DFT results

tetragonal LuCr2Ga4 (space group I4/mmm); PBEsol; atomic volume 14.7 Å^3/atom
tetragonal Ca4P2Se (space group I-42d); r²SCAN; atomic volume 24.1 Å^3/atom
monoclinic MnZnSb (space group P21/m); r2SCAN+rVV10; atomic volume 18.5 Å^3/atom
trigonal TiMo3Sn2 (space group P3m1); r²SCAN; atomic volume 21.7 Å^3/atom
Mn2Au3Sb3 (space group F-43m); r2SCAN+rVV10; atomic volume 22.4 Å^3/atom
monoclinic Zr2GeN4 (space group P21/m); r²SCAN; atomic volume 12.7 Å^3/atom
CuCd2AlSe4 (space group I-42m); r²SCAN; atomic volume 25.0 Å^3/atom
TaFeSn4 (space group P4/nbm); r²SCAN; atomic volume 21.1 Å^3/atom
monoclinic Ni3ZrO5 (space group P21/c); r2SCAN+U; atomic volume 10.1 Å^3/atom
orthorhombic BaCu2O3 (space group Fdd2); r²SCAN; atomic volume 15.4 Å^3/atom
orthorhombic KBaFe3CoAs4 (space group Ccc2); r²SCAN; atomic volume 21.1 Å^3/atom
triclinic GaCrGeS5 (space group P-1); r2SCAN+rVV10; atomic volume 20.0 Å^3/atom
monoclinic InGaV2O6 (space group P2/c); r2SCAN+U; atomic volume 11.4 Å^3/atom
InVO3 (space group P63mc); r2SCAN+U; atomic volume 11.9 Å^3/atom
trigonal Hf2Te (space group P-3m1); r2SCAN+D4; atomic volume 23.6 Å^3/atom
bunsenite (nickel oxide); HSE06; atomic volume 9.1 Å^3/atom [expt.: volume = 9.08 Å³/atom (diffraction)]